Formula; Space group; System; Functional; Remark; Result; expt.
Mg2WPd9; #123; neutral tungsten-on-magnesium antisite (WMg), 48-atom simulation cell, with respect to the elemental phases; r2SCAN-L; doubtful: it includes the strain energy of another functional's geometry; formation energy 1.25 eV; -
Hf3TaRu4; P4/mmm; neutral Ru vacancy (14-fold site), 32-atom cell; DFT-PBEsol; doubtful; DOS near EF (about ±0.4 eV) 0.463 states/eV per atom; -
SrLaAuSTe2 (0 1 0); #63; 14.4 Å thick film; HISS+SOC; -; E_vac − E_CBM 2.68 eV; -
MgRuO4; #30; neutral vacancy on the magnesium sublattice (VMg), supercell size: 24 atoms; hybrid DFT (HSE06); -; DOS near EF (about ±0.4 eV) 0.184 states/eV per atom; -
ScTiO; P4/nmm; -; DFT-PBEsol; -; incompressibility 158 GPa; -
Cu3Au-type NbIr3; -; scandium substituting for niobium (ScNb), 1/8 substitution; vdW-DF-cx; doubtful: it includes the strain energy of another functional's geometry; energy of substitution -0.55 eV; -
ScCu2InO4; #12; titanium substituting for scandium (TiSc), 1/4 substitution; DFT-PBEsol; doubtful; "total spin magnetic moment of the cell 0.499 μB; max. atomic spin moment ms 0.317 μB"; -
Ca2BN2Cl; Pnma; -; DFT (r2SCAN); -; "a-axis length 11.65 angstrom; lattice parameter b 3.895 angstrom; c lattice constant 9.008 angstrom; crystallographic density Dx 2.509 g/cm^3; average nearest-neighbor distance ⟨dNN⟩ 1.934 angstrom; minimum interatomic distance 1.331 angstrom"; "a = 11.658, b = 3.891, c = 8.965 Å (diffraction, on the paper's own axes); Ca2BN2Cl (orthorhombic): density = 2.5 g/cm³ (from X-ray cell)"
stannite copper cadmium tin selenide; -; bismuth substituting for tin (BiSn), 1/4 substitution; PET-OMAD-S (machine-learned potential); -; energy of substitution 0.86 eV; -
FeRu4CoAl6; #38; -; DFT (r2SCAN); not the ground state; average bond length from Ru to its 8 closest atoms 2.558 angstrom; -
Zn5SSe2Te2; #119; -; Stillinger-Weber (force field); -; frequency of the lowest Γ-point optical mode (negative values denote imaginary frequencies) 55.26 1/cm; -
Cs2TlMnCl6; #225; -; DFT (r2SCAN); -; magnetic moment per atom 0.40 Bohr magnetons per atom; -
Y2CuZn4Ga3; #115; -; DFT (r2SCAN); -; calculated band-gap energy 0.00 eV; -
TaIr4Al5; #123; -; PET-OMat-S (machine-learned potential); -; frequency of the lowest Γ-point optical mode (negative values denote imaginary frequencies) 59.01 1/cm; -
1T-hafnium ditelluride; #164; zinc substituting for hafnium (ZnHf), 1/9 substitution; OFR2; -; DOS near EF (about ±0.4 eV) 0.307 states/eV per atom; -
Cu8TeSe3S4; #1; -; DFT (r2SCAN); -; calculated band-gap energy 0.00 eV; -
CaCo2Si2N; I4/mmm; (100) surface, 7.4 Å film; DFT-PBEsol; -; DOS near EF (about ±0.2 eV) 0.737 states/eV per atom; -
YSc3Al4N8; #8; -; hybrid DFT (HSE06); -; "calculated largest energy gap near the Fermi level 2.000 eV; calculated occupied-unoccupied gap 2.000 eV"; -
Ba2Cd2SeS3O16; #1; -; DFT-PBEsol; -; average electron effective mass 0.70 m_e; -
TaWS2Se2; R3m; neutral W vacancy, 24-atom cell; hybrid DFT (HSE06); -; DOS near EF (about ±0.4 eV) 0.469 states/eV per atom; -
ordered In0.5Ga0.5As; -; thin (110)-oriented layer, around 8 angstroms thick, outermost arsenic swapped out for phosphorus; DFT (LDA); -; ionization energy 5.33 eV; -
SrPtNiGa2; P4/nmm; -; optB88-vdW; -; DOS near EF (about ±0.4 eV) 0.521 states/eV per atom; -
HCoOCl (11-20); #186; 8.2 Å thick film; DFT-PBEsol; -; surface energy σ 0.20 J m⁻²; -
Sn2SiTeSe2S; #8; -; DFT (r2SCAN); -; formation energy from the elements -0.38 eV/atom; -